DFT results

Compound  Space group  System  experiment  Method  Remark  Result
cubic O3SrTi  Pm-3m  -  volume = 11.91 Å³/atom (diffraction)  SevenNet-l3i5+D3(BJ) (machine-learned potential)  -  average volume per atom 12 Å³ per atom
GaAlPSb  R3m  -  -  PBEsol  doubtful  electron effective mass m* 0.28 mₑ
HgMgSe4Zn2  Pmm2  -  -  MACE-MPA-0 (machine-learned potential)  -  average volume per atom 26 Å³ per atom
ordered Mg0.5Cd0.5F2  Cmmm  under biaxial strain of +0.5% in the (001) plane  -  PET-MAD-S 1.6 (machine-learned potential)  -  strain energy 0.275 meV atom⁻¹; average of the two in-plane principal stresses (tension taken as positive) 0.684 GPa
hexagonal GeSb4Te7  P-3m1  under biaxial strain of -0.5% in the (0001) plane  -  rev-vdW-DF2  -  lattice strain perpendicular to the (0001) planes 0.541 %
CoFe2Ni2  R3m  -  -  vdW-DF  doubtful: it includes the strain energy of another functional's geometry  formation energy from the elements 0.1 eV/atom
MnPS3  C2/m  +1% biaxial strain in the (001) plane  -  rev-vdW-DF2  -  magnetic moment per atom 0.0 μB per atom
CoFeNi  Imm2  [010] axis strained uniaxially by +3%  -  LDA  -  d_max from Co to its first coordination shell 2.467 angstrom; strain averaged over the two transverse directions -1.022 %
Ga2Pd2Sm  I4/mmm  [100] axis strained uniaxially by -1.6%  -  PBE  -  DOS within ~0.2 eV of E_F 1.969 states/eV per atom; spin polarisation of the electronic states near the Fermi level 69.35 %; largest atomic spin magnetic moment 5.450 μ_B; strain energy 0.459 meV atom⁻¹; σ (uniaxial, tension positive) -0.412 GPa
AsGa  -  at the lattice parameters of GaP  -  PBE  -  mean NN distance 2.383 angstrom; mean distance d_avg of the 4 nearest atoms from the As site 2.383 angstrom
Al5InN6  P31m  -1.5% biaxial strain in the (0001) plane  -  PET-OMAD-S (machine-learned potential)  -  average volume per atom 11 Å³ per atom
CaGaHSn  P3m1  -  volume = 20.68 Å³/atom (diffraction)  PET-OMAD-S (machine-learned potential)  -  average volume per atom 19 Å³ per atom